compound & symmetry & case & theory & volume [Å³ per atom] & lab value \\
\hline
marcasite-type RuSb2 & - & - & DFT-r2SCAN & 21.5 & volume 21.05 Å³/atom (diffraction) \\
edgarbaileyite (Hg6Si2O7) & - & - & CHGNet 0.3.0 (machine-learned potential) & 18.7 & volume 16.74 Å³/atom (diffraction) \\
NaLiY2S4 & P1 & Cm order & MACE-MPA-0+D3(BJ) (machine-learned potential) & 20.6 & - \\
TiCu & R-3m & - & SevenNet-l3i5 (machine-learned potential) & 14.9 & TiCu (P4/mmm): volume 14.08 Å³/atom (diffraction) \\